DFT results

LDA gives Al2AsSb (space group Fdd2) a computed band gap of 1.20 eV.
HSE06 predicts that the (010) surface of In2ZrF6 (space group C2/m) (15.5 Å film) has a computed band gap of 4.02 eV.
PBEsol gives copper germanium sulfide (space group Cm) a computed band gap of 0.00 eV. In the lab, Cu2GeS3 (Cc) shows a band gap of 1.59 eV (exciton photoluminescence).
HSE06 gives Y4AgZn (space group P4/mmm) a computed band gap of 0.00 eV.
HSE06 predicts that ZnNi2Ca2 (space group Immm) has a computed band gap of 0.00 eV.
HISS predicts that the (11-20) ZnCd2Se3 surface (space group P3m1) (6.3 Å thin film) has a computed band gap of 2.83 eV. When bulk ZnCd2Se3 (alloy, P63mc) is measured, the band gap is 1.99 eV (295 K, photoluminescence).
HSE06 predicts that the (001) surface of CsHg2GaSe4 (space group I222) (13.7 Å film) has a computed band gap of 2.53 eV.
WC gives the (001) NiTaB surface (space group Cmcm) (4.6 Å thin film) a computed band gap of 0.00 eV.
LDA predicts that the (110) CrGeO4 surface (space group I4_1md) (6.6 Å thin film) has a computed band gap of 0.00 eV.
LDA gives the (110) ZnIrCrTi surface (space group F-43m) (4.3 Å thin film) a computed band gap of 0.00 eV.
HSE06 predicts that the (100) SnPd5 surface (space group C2/m) (8.3 Å thin film) has a computed band gap of 0.00 eV.
HSE06 predicts that Mg3Hg2STe4 (space group Cm) has a computed band gap of 0.48 eV.
HSE06 predicts that the (11-20) Ga2InBAs4 surface (space group R3m) (5.9 Å thin film) has a computed band gap of 0.67 eV.
r2SCAN predicts that the (100) surface of Ni6SbTe2 (space group I4mm) (3.8 Å film) has a computed band gap of 0.00 eV.
HSE06 gives Al4InP3As2 (space group Imm2) a computed band gap of 2.21 eV.
HSE06 predicts that hexagonal close-packed titanium has a computed band gap of 0.00 eV. Measurements on it find a band gap of 0 eV (a metal, no gap).
r2SCAN gives zirconium monogermanide (space group C2/c) a computed band gap of 0.00 eV. Measurements on ZrGe (Pnma) find a band gap of 0 eV (metallic, no gap).
r2SCAN gives Zn2Ag2LaSr3 (space group Cm) a computed band gap of 0.00 eV.
vdW-DF-cx predicts that the (0001) Mo2W2Ta surface (space group R-3m) (13.7 Å thin film) has a computed band gap of 0.00 eV.
MGGAC gives WZrSi (space group Pnma) a computed band gap of 0.00 eV.
PBEsol gives a (10-11)-cut slab of Zr3O2 (thickness ≈ 12 Å, Ti substituted for the outermost Zr) a computed band gap of 0.00 eV.
r2SCAN predicts that the (100) InCu3Se4 surface (space group I-42m) (11.2 Å thin film) has a computed band gap of 0.00 eV.
HSE06 gives Cd3Se2Te (space group I-4m2) a computed band gap of 1.34 eV.
HSE06 predicts that the (110) Mg2Ba3 surface (space group P4/mmm) (6.0 Å thin film) has a computed band gap of 0.00 eV.